| Formula | Space group | System | Theory | Result | measured |
|---|---|---|---|---|---|
| Ca₆PAs₃ | R3̄m | - | LAK | calculated band gap E_g 1.37 eV | - |
| HfZr₄N₅ (hafnium zirconium nitride) | I4/m | +2.4% biaxial strain parallel to (100) | PBE | lattice parameter c 4.696 Å; ρ 8.174 g/cc; average distance from each atom to its closest neighbor 2.268 Å; minimum first-shell coordination distance d_min of N 2.241 Å; largest N–ligand distance in the first coordination shell 2.366 Å; lattice strain perpendicular to the (100) planes -1.339 % | - |
| AgSe₃ (silver selenide) | Im3̄m | - | PET-OMat-S (machine-learned potential) | modulus of rigidity (Hill average) 16.07 GPa; VRH Young's modulus 44.87 GPa; elastic constant C11 114.8 GPa; elastic constant C12 50.60 GPa; elastic constant C44 9.71 GPa; Hill-averaged Poisson ratio 0.396 | - |
| Hf2ZrSnO8 | Pmm2 | - | PBEsol | CBM effective mass 0.50 m_0 | - |
| PbPd₃S₄ (lead palladium sulfide) | Pmmm | - | LDA | N(E) within ~0.2 eV of E_F 0.369 states/eV per atom | - |
| CuS | P42/mmc | -1.5% uniaxial strain along [110] | MACE-MPA-0 (machine-learned potential) | atomic volume 18.0 A^3/atom | unstrained CuS (P63/mmc): volume 16.97 Å³/atom (diffraction) |
| rhombohedral Sb₂Se₃ | - | - | r²SCAN+D4 | atomic volume 27.3 A^3/atom | Sb2Se3 (Pnma): volume 27.09 Å³/atom (diffraction) |
| AgAlTe2 | I-42d | +3% uniaxial strain along [100], other dimensions held | HSE06 | calculated minimum direct band gap 1.967 eV | unstrained AgAlTe2 (I-42d): band gap 2.3 eV |